Computed values

trigonal WLi2F6 [P-31m], P-31m order with 67% unlike pairs by PET-MAD-S 1.6 (machine-learned potential) → volume 10.5 Å³/atom
tetragonal HfGeSe [P4/nmm] by r2SCAN → formation energy -1.05 eV/atom
Sc8Fe3RuPd4 [I4/mmm], at 12 GPa by PBEsol → density of states within about 0.4 eV of the Fermi level 0.380 states/eV per atom
trigonal Zn2CdCaO4 [P3m1] by MACE-MPA-0 (machine-learned potential) (remark: without LO-TO splitting) → highest zone-center phonon frequency 523 cm-1
monoclinic C10H10Cl4N2Pt [C2/m] by r2SCAN+D3(BJ) → lattice constant a 10.18 Å, lattice constant b 11.69 Å, lattice constant c 6.707 Å, density 2.664 g/cm³, mean distance to the nearest neighbour 1.323 Å, β of the conventional cell 129.4 °; vs experiment: b = 11.695 Å (single crystal, 173 K, single-crystal X-ray diffraction, on the paper's own axes)
cubic ordered Mg0.5Zn0.5Pt3 [Fm-3m] by PET-OMAD-S (machine-learned potential) → volume 14.8 Å³/atom
monoclinic Sn2Au3Co3 [Pm] by PBEsol+DMFT → largest lasting moment of a d shell in the paramagnet 0.679 μB, largest instantaneous moment of a d shell 1.513 μB, mass enhancement of the quasiparticles 2.134
CsFeO6I [P312], at 5 GPa by M08-SO → largest spin moment on one atom 2.275 μB, median energy of the optical transitions 14.00 eV
AlGaO3 [C2/c] by PBEsol → volume 9.8 Å³/atom
rhombohedral Hf2Ti3W2N7 [R3m] by r2SCAN → density of states within about 0.4 eV of the Fermi level 0.428 states/eV per atom
cubic Fe7Co [Fm-3m] by MS1 (remark: doubtful: the cells may be in different spin or electronic states, so their differences needn't come from the stated change) → density of states within about 0.2 eV of the Fermi level 0.550 states/eV per atom, spin polarisation near the Fermi level -8.48 %, largest spin moment on one atom 0.954 μB
SrCu3Sn4O12 [Im-3] by AM05 → largest spin moment on one atom 0.554 μB
C7H7NO2S4 [P21/c] by r2SCAN+D4 (remark: doubtful) → hole mass (harmonic mean over directions) 4.544 m_e
monoclinic C10H4N2S2 [P21/c], +3% biaxial strain in the (010) plane by HSE06+D3(BJ) → calculated smallest direct gap 2.816 eV, hole mass (harmonic mean over directions) 2.540 m_e, energy relative to the unstrained cell 1.018 meV/atom, mean in-plane stress, positive in tension 0.425 GPa
hexagonal PdTiGe [P-62m] by SevenNet-l3i5 (machine-learned potential) → volume 15.9 Å³/atom; vs experiment: volume = 15.52 Å³/atom (293 K, diffraction)
Y2Ag5Si2 [P4/mmm], on the lattice of Y2Pd5Si2 by HSE06 → calculated band gap 0.00 eV
hexagonal CsVCl3 [P63/mmc] by r2SCAN → largest spin moment on one atom 2.648 μB; vs experiment: ordered moment = 1.9 μB (CsNiCl3 type, single crystal, for V, extrapolated to 0 K)
1T-VSe2, at 1 GPa by rVV10 → net magnetic moment 0.25 μB/atom
monoclinic Sn5PbSe6 [C2/m] by PBEsol → lattice constant a 7.317 Å, lattice constant b 12.67 Å, lattice constant c 7.320 Å, density 6.617 g/cm³, mean distance to the nearest neighbour 2.964 Å, β of the conventional cell 109.5 °
rhombohedral Zn3Mg4O7 [R-3m], at 8 GPa by PBEsol → hole mass (harmonic mean over directions) 1.181 m_e
cubic MgBa2SeO6 [Fm-3m] by OFR2 → volume 12.5 Å³/atom
monoclinic Sn5Zn2Hf4 [P2/m] by PBEsol → volume 20.6 Å³/atom
monoclinic CdLi2SiSe3Te [Cm] by r2SCAN → hole mass (harmonic mean over directions) 1.017 m_e
tetragonal Sb4GaN4As [I-4m2] by PBEsol → volume 17.8 Å³/atom